First-principles data

compound & space group & case & functional & remark & result & observed \\
\hline
Mg2C & Fm-3m & -1.5% biaxial strain in the (001) plane & DD-r2SCANH & - & calculated direct band gap 2.788 eV & - \\
MgPd$_{4}$Pt$_{4}$ & I4/mmm, #139 & - & EAM (force field) & - & lowest ω$_{opt}$(Γ) (< 0 if imaginary) 85.23 cm^-1 & - \\
Sr3Sc2O6 & I4/mmm & - & SG4 & - & m$_{h}$* (harmonic average over directions) 1.263 m₀ & - \\
Cs2RbMnO4 & Imm2 & spins up-up-down & LDA+U & - & net magnetic moment μ 0.1 μ_B/atom & - \\
wolframite InNbO$_{4}$ & - & -0.8% uniaxial strain parallel to [100] & r²SCAN & - & calculated direct band gap 3.869 eV & - \\
Ta$_{3}$W$_{2}$ & C2/m, #12 & - & BEEF-vdW & - & atomic volume 17 Å^3/atom & - \\
Ta$_{2}$Mo$_{5}$ & I4/mmm, #139 & - & HSE12s & - & atomic volume 16 Å^3/atom & - \\
Ca2LaPO6 & P21/c & - & r²SCAN & - & effective mass of electrons 1.05 m₀ & - \\
MnP-type PdGe & Pnma & - & r²SCAN & - & unit-cell parameter a 5.753 Å; unit-cell edge length b 3.583 Å; c lattice constant 6.265 Å; D$_{calc}$ 9.209 g/cm³; average nearest-neighbour interatomic distance 2.492 Å; shortest bond length from Pd to its first coordination sphere 2.492 Å & a = 5.8, b = 3.5 Å (powder, X-ray diffraction, on the paper's own axes) \\
AuCuO$_{2}$ & R$\bar{3}$m, #166 & lattice fixed to that of YCuO$_{2}$ & PBEsol & - & average nearest-neighbour interatomic distance 1.933 Å; ⟨d$_{NN}$⟩ (Au site, 6-fold coordination) 2.257 Å & - \\
Ba$_{3}$SrPo$_{4}$ & Pm$\bar{3}$m, #221 & - & HSE06 & - & calculated direct band gap 2.132 eV; Voigt–Reuss–Hill shear modulus 16.53 GPa; polycrystalline Young's modulus (Hill) 41.29 GPa; elastic stiffness c11 65.92 GPa; elastic stiffness c12 8.18 GPa; elastic stiffness c44 11.17 GPa & - \\
InAl$_{3}$PSb$_{3}$ & Pmm2, #25 & - & SOGGA11 & doubtful: the gap is so narrow that the bands may be inverted & effective mass of electrons 0.12 m₀ & - \\